When ScZnGa (P63mc, #186) is calculated with r2SCAN+rVV10, the mean atomic volume is 17.2 A^3/atom.

When Zn3PICl2 (Pm, #6) is calculated with r2SCAN+rVV10, the mean atomic volume is 25.4 A^3/atom.

We ran r2SCAN+rVV10 on SnSO4 (C2/c) and found that its mean atomic volume is 13.2 A^3/atom. Measurements on SnSO4 (Pnma) find a volume of 13.87 Å³/atom (diffraction).

When La2MgTiO6 (P21/m, #11) is calculated with GGA-PBEsol, the mean atomic volume is 12.1 A^3/atom. When La2MgTiO6 (P21/c) is measured, the volume is 12.10 Å³/atom (diffraction).